CsCl-type MgSc (uniaxially strained by +1% along [110]) was studied in r2SCAN+rVV10, where its volume equals 23.2 Å³ per atom.
Within rev-vdW-DF2, GeAl₂Te₄ [No. 166] is found to have a volume of 27.5 Å³ per atom.
wurtzite InN [No. 186] was studied in GFN1-xTB (tight binding), where its volume equals 17.4 Å³ per atom. In experiments on InN (P63mc), the volume is 15.39 Å³/atom (diffraction).
Within PET-OMat-S (machine-learned potential), purple plague (AuAl₂) [No. 225] (uniaxially strained by +1.6% along [001]) is found to have a volume of 18.5 Å³ per atom. Measurements on unstrained AuAl2 (Fm-3m) find a volume of 18.00 Å³/atom (diffraction).
Within PBEsol, Mg₅Zn₂O₇ [No. 71] is found to have a volume of 9.5 Å³ per atom.
LaIn₆ [No. 125] was studied in PBEsol, where its volume equals 26.4 Å³ per atom.
Nb3W4Mo [Cmm2] (+2% biaxial strain in the (001) plane) was studied in PBE, where its volume equals 17.1 Å³ per atom.
Within MACE-MPA-0 (machine-learned potential), Co2Pt2PdNi [C2/m] is found to have a volume of 13.4 Å³ per atom.
Within PBE+U, cubic SrTiO₃ is found to have a volume of 12.3 Å³ per atom. In the lab, it shows a volume of 11.91 Å³/atom (diffraction).
Within PBEsol, Sc₂NbVAl₄Sb₄ [No. 21] is found to have a volume of 19.0 Å³ per atom.
Within PET-OMat-S (machine-learned potential), lonsdaleite (C) [No. 194] (-1.5% (101̄0) biaxial strain) is found to have a volume of 5.6 Å³ per atom. In experiments on unstrained C (P63/mmc), the volume is 5.56 Å³/atom (diffraction).
HfSnGe₂O₈ [No. 35] was studied in PBEsol, where its volume equals 10.8 Å³ per atom.
Within PBE+D3(BJ), In₄Te₂SeS [No. 156] (-1% (0001) biaxial strain) is found to have a volume of 31.2 Å³ per atom.
Within MACE-MPA-0+D3(BJ) (machine-learned potential), ordered Ge₀.₂₅Si₀.₇₅O₂ [No. 150] (P321 site ordering, fraction of unlike pairs = 50%) is found to have a volume of 16.2 Å³ per atom.
Within LDA, ordered Al₀.₂₅In₀.₇₅N [No. 25] is found to have a volume of 14.8 Å³ per atom.
Within r2SCAN+D3(BJ)-ATM, ordered Cd₀.₅Zn₀.₅O [No. 115] is found to have a volume of 13.8 Å³ per atom.
Within AM05, Li₄In₂GaAs [No. 166] is found to have a volume of 17.3 Å³ per atom.
Within SevenNet-0+D3(BJ) (machine-learned potential), Janus SnSSe is found to have a volume of 23.2 Å³ per atom.
Within PBEsol, PbHfO₃ [No. 87] is found to have a volume of 16.6 Å³ per atom. Experimentally, PbHfO3 (Pbam) has a volume of 13.97 Å³/atom (diffraction).
MgZn₂HgSe₄ [No. 25] (+1% (001) biaxial strain) was studied in MACE-MPA-0 (machine-learned potential), where its volume equals 26.4 Å³ per atom.
ordered Ge₀.₇₅Si₀.₂₅O₂ [No. 10] (+1% (100) biaxial strain) was studied in PET-MAD-S 1.6+D3(BJ) (machine-learned potential), where its volume equals 9.0 Å³ per atom.
β-Co was studied in PBE, where its volume equals 10.9 Å³ per atom. Experiment gives it a volume of 11.13 Å³/atom (291 K, diffraction).
Within MACE-MPA-0 (machine-learned potential), Cd₄STe₂Se [No. 25] is found to have a volume of 32.2 Å³ per atom.
CdB₂HfO₆ [No. 148] (+2.4% (0001) biaxial strain) was studied in PBEsol, where its volume equals 11.0 Å³ per atom.
B₂AsSb [No. 115] was studied in MACE-MPA-0+D3(BJ) (machine-learned potential), where its volume equals 15.6 Å³ per atom.
Na₃HF₂ [No. 12] was studied in PBE, where its volume equals 13.3 Å³ per atom.
K₂ZrMoSe₆ [No. 123] (6 GPa) was studied in PBE, where its volume equals 25.3 Å³ per atom.
paraelectric LiNbO3 [R-3c] (at 5 GPa) was studied in LDA, where its volume equals 10.1 Å³ per atom. Measurements on LiNbO3 (R-3c) at ambient pressure find a volume of 10.29 Å³/atom (diffraction).
Within PBEsol, Co₃Ni₃Sn₄TeS₃ [No. 8] (uniaxially strained by -1.6% along [010]) is found to have a volume of 15.9 Å³ per atom.
lonsdaleite Si was studied in LDA, where its volume equals 19.6 Å³ per atom. When Si (Fd-3m) is measured, the volume is 20.02 Å³/atom (300 K, diffraction).
Within r²SCAN, Ta₂W₃CN₄ [No. 187] (-2% (112̄0) biaxial strain) is found to have a volume of 10.3 Å³ per atom.
SnSi11 [C222] (-1.5% biaxial strain in the (001) plane) was studied in GFN1-xTB (tight binding), where its volume equals 16.8 Å³ per atom.